r²SCAN predicts that ThNa2P2 (P-3m1, #164) has an enthalpy of formation of -1.05 eV atom⁻¹.
Experiment gives Na2O2 (P-62m) a formation enthalpy of -510.9 kJ/mol (298 K). r²SCAN gives Na2O2 (P63/mmc) an enthalpy of formation of -1.18 eV atom⁻¹.
r²SCAN predicts that wurtzite-derived BeCN2 has an enthalpy of formation of -0.47 eV atom⁻¹.
r2SCAN+rVV10 predicts that Ni2ThLa (Pmmn, #59) has an enthalpy of formation of -0.34 eV atom⁻¹.
r²SCAN gives TmNdS3 (Cmcm, #63) an enthalpy of formation of -2.42 eV atom⁻¹.
PBE gives TiPS (Immm, #71) an enthalpy of formation of -1.08 eV atom⁻¹.
r²SCAN gives MgBi2GeO6 (R3, #146) an enthalpy of formation of -1.79 eV atom⁻¹.
r2SCAN+rVV10 gives BC2N (Amm2, #38) an enthalpy of formation of -0.46 eV atom⁻¹.
r2SCAN+rVV10 predicts that Mg3I5Cl (P31m, #157) has an enthalpy of formation of -1.37 eV atom⁻¹.
r²SCAN predicts that Pa2Ba2O7 (Fd-3m, #227) has an enthalpy of formation of -3.65 eV atom⁻¹.
r²SCAN predicts that HgSb2O6 (P-31m) has an enthalpy of formation of -1.28 eV atom⁻¹.
r2SCAN+rVV10 gives Ga5Yb (I4/mmm, #139) an enthalpy of formation of -0.37 eV atom⁻¹.
PBE gives α-lanthanum metal an enthalpy of formation of 0.00 eV atom⁻¹.
r2SCAN+rVV10 predicts that Cr2HgO7 (C2, #5) has an enthalpy of formation of -1.46 eV atom⁻¹.
optB86b-vdW predicts that TlBiCl6 (C2) has an enthalpy of formation of -1.00 eV atom⁻¹.
r²SCAN gives InTi2N MAX phase an enthalpy of formation of -1.21 eV atom⁻¹.
r²SCAN predicts that ZnSb2O6 (P-31m) has an enthalpy of formation of -1.52 eV atom⁻¹.
r²SCAN gives InTaN2 (P-6m2) an enthalpy of formation of -0.53 eV atom⁻¹.
r2SCAN+rVV10 predicts that MgK2Te2 (Ibam, #72) has an enthalpy of formation of -1.23 eV atom⁻¹.
r2SCAN+rVV10 predicts that ThGeSe (P4/nmm, #129) has an enthalpy of formation of -1.45 eV atom⁻¹.
r2SCAN+rVV10 predicts that Ba2SbH (P4/nmm, #129) has an enthalpy of formation of -1.12 eV atom⁻¹.
r2SCAN+rVV10 predicts that YbGeTe2 (Fd-3m, #227) has an enthalpy of formation of -0.86 eV atom⁻¹.
vdW-DF-cx gives Ba2(O2)Cl2 (C2/m) an enthalpy of formation of -2.31 eV atom⁻¹.
r²SCAN gives Co2AcAs2 (I4/mmm, #139) an enthalpy of formation of -0.70 eV atom⁻¹.
r2SCAN+rVV10 predicts that CuCsCl2 (R-3m, #166) (no spin) has an enthalpy of formation of -1.44 eV atom⁻¹.
r2SCAN+rVV10 predicts that Bi2In2Sr (P63/mmc, #194) has an enthalpy of formation of -0.47 eV atom⁻¹.
r²SCAN predicts that Mn3Sc3SiAs2 (P-62m, #189) has an enthalpy of formation of -0.92 eV atom⁻¹.
r2SCAN+rVV10 gives NaMgGeSe3 (P-31m) an enthalpy of formation of -1.02 eV atom⁻¹.
r2SCAN+rVV10 predicts that NbIO6 (P312, #149) has an enthalpy of formation of -1.22 eV atom⁻¹.
PBE predicts that Bi3Ba2 (Immm, #71) has an enthalpy of formation of -0.79 eV atom⁻¹.
r2SCAN+rVV10 gives BaAgBi (P4/nmm) an enthalpy of formation of -0.72 eV atom⁻¹.
In experiments on Ca3Si4 (P63/m), the formation enthalpy is -284.2 kJ/mol, or -0.4208 eV/atom (powder, 298 K, Knudsen effusion mass spectrometry and microbalance). r²SCAN gives Ca3Si4 (P21/m, #11) an enthalpy of formation of -0.52 eV atom⁻¹.